Computed values

At the r2SCAN level, PdZrSc2 (space group P4/mmm) ((001) plane strained biaxially by -1%) shows a volume per atom of 21 Å3/atom.
At the PBEsol level, MgTiCu4 (space group F-43m) shows a volume per atom of 13 Å3/atom.
According to HSE06, HgMgSe2 (space group Cc) has a volume per atom of 28 Å3/atom.
At the PET-MAD-S 1.6 (machine-learned potential) level, CdCa (space group Fd-3m) shows a volume per atom of 26 Å3/atom.
According to PBEsol, Fe3B (space group Pnma) ((010) plane strained biaxially by -1%) has a volume per atom of 9 Å3/atom.
At the r2SCAN level, Be2HgMgTe4 (space group R3m) shows a volume per atom of 28 Å3/atom.
According to r2SCAN, cubic antiperovskite SnBa3O ((001) plane strained biaxially by -3%) has a volume per atom of 31 Å3/atom. When unstrained SnBa3O (Pm-3m) is measured, the volume is 32.34 Å³/atom (diffraction).
According to PET-MAD-S 1.6 (machine-learned potential), CdCuTlS2 (space group P2/c) has a volume per atom of 25 Å3/atom.